Simulation summary

Formula, Space group, Theory, Modulus of elasticity in shear [GPa], Young's modulus of elasticity [GPa], lab value
Cu23NiO24, P-1, r²SCAN+U, 29, 81, -
Y2IrTe, R-3m, r²SCAN+rVV10, 37, 95, -
O1 Sr3 Zn1, #221, r2SCAN, 16, 43, -
RbDySe4, P4/nbm, r²SCAN+rVV10, 25, 62, -
BiTa3O9, Pnma, r2SCAN, 102, 253, -
cubic HfV2O7, #205, r²SCAN+U, 34, 89, "HfV2O7 (Pa-3): Young's modulus = 73 GPa (film, nanoindentation)"
Bi2 In2 Se5, #164, r²SCAN+rVV10, 19, 50, -
Cd1 Cu2 O4, #88, r2SCAN, 56, 150, -
In9 La11 Rh4, #65, r²SCAN+rVV10, 29, 74, -
La2Pd5Cu5, Cmmm, r2SCAN, 53, 139, -
vulcanite CuTe, -, r²SCAN+rVV10, 16, 41, -
Be15 Hf6 Ni8, #225, PBEsol, 102, 252, -